Simulation summary

| formula | symmetry | system | theory | remark | result | observed |
|---|---|---|---|---|---|---|
| SnSi3 | P3m1 | at 1.5 GPa | r2SCAN | - | DOS within ~0.4 eV of E_F 0.139 states/eV per atom | - |
| yttrium chloride | P63/m | under uniaxial strain of -1.6% in the [0001] direction | r2SCAN | doubtful | direction-averaged hole mass m_h (harmonic mean) 1.285 m0 | - |
| Ti6CN5 | C2/m | - | r2SCAN | - | theoretical bandgap 0.0 eV | - |
| rubidium hafnium chloride | Fm-3m | in the Cs2HfCl6 lattice | PBE | without LO-TO splitting | maximum zone-center phonon frequency (no LO-TO splitting) 315 cm^-1 | - |
| HfZr3S8 | C222 | - | PBE | - | m_e* 0.21 m0 | - |
| TaMoRu3Co3 | Pm | - | r2SCAN | - | ΔH_f 0.0 eV atom⁻¹ | - |
| SiSn | P63mc | initial space group P63mc, form 1 | GFN1-xTB (tight binding) | - | structural energy difference relative to the R3m form 4.47 meV atom⁻¹ | - |
| NbSiC2 | Pm | (001) biaxial strain, ε = +1.2% | PET-OMAD-S (machine-learned potential) | - | average volume per atom 12 Å³ per atom | - |
| B3 zinc oxide | - | - | MACE-MPA-0+D3(BJ) (machine-learned potential) | - | polycrystalline P-wave velocity 5.865 km s⁻¹; transverse acoustic velocity v_T in polycrystalline form 2.674 km s⁻¹; Debye temperature from elastic wave velocities 390.2 K | ZnO (P63mc): transverse speed of sound = 2945 m/s (single crystal, thickness shear mode); ZnO (hexagonal, point group 6mm, P63mc): longitudinal speed of sound = 6400 m/s (single crystal, extensional mode); ZnO (wurtzite, P63mc): Debye temperature = 416 K (calorimetric, low-temperature limit) |
| ScGe2TaO8 | I-4 | - | LDA | - | theoretical bandgap 3.2 eV | - |
| Co3Ag3Sn2 | R-3m | - | PET-OMat-S (machine-learned potential) | - | average volume per atom 16 Å³ per atom | - |
| TlGaSSe | - | atomically thin sheet | r2SCAN | doubtful | electron affinity χ 4.0 eV | - |
| Mo3S4Te2 | - | atomically thin sheet, uniaxial strain ε_xx = +1.6%, x ∥ shortest lattice vector | PBEsol | - | in-plane lateral strain -0.354 % | - |
| aluminum tantalate | P-421m | - | SevenNet-0 (machine-learned potential) | - | average volume per atom 11 Å³ per atom | AlTaO4 (C2/m): volume = 11.73 Å³/atom (diffraction) |
| W2MnFe | P4/mmm | - | LDA | - | DOS within ~0.2 eV of E_F 1.226 states/eV per atom; DOS spin polarization near E_F 40.59 %; largest single-site spin moment (m_max) 1.638 Bohr magnetons | - |
| GaAl3P2As2 | P3m1 | - | optB88-vdW | - | m_e* 0.12 m0 | - |
| HgSn4S5 | I4/mmm | - | r2SCAN | - | DOS within ~0.2 eV of E_F 0.201 states/eV per atom | - |
| InAlSb2 | P-4m2 | uniaxial [100] strain of +1%, laterally clamped | PBE0 | - | theoretical direct band gap 1.833 eV | - |
| trigonal Te | P3121 | +2.25% uniaxial strain along [1-100], other dimensions held | PBEsol | - | ⟨d_NN⟩ 2.902 angstrom; shortest Te–neighbor distance in the first coordination shell 2.899 angstrom; maximum distance from Te to its first-shell neighbors 2.907 angstrom | - |
| silica | Ama2 | (100) biaxial strain, ε = -1% | GLLB-SC | doubtful | direction-averaged hole mass m_h (harmonic mean) 4.974 m0 | - |
| CrSiO4 | Cmmm | - | MACE-MPA-0 (machine-learned potential) | - | compression modulus 231 GPa | - |
| Co4NiSi10 | Immm | shear strain of +1.8% between the [100] and [001] directions | PBEsol | - | DOS within ~0.4 eV of E_F 0.278 states/eV per atom; energy difference ΔE with respect to the unstrained lattice 0.632 meV atom⁻¹; tangential stress 0.912 GPa | - |
| magnesium cobaltite | Pmmn | - | WC | doubtful: it includes the strain energy of another functional's geometry | ΔH_f -1.7 eV atom⁻¹ | - |
| lead zirconate | P4mm | - | HSE06@PBE | - | theoretical bandgap 3.2 eV | - |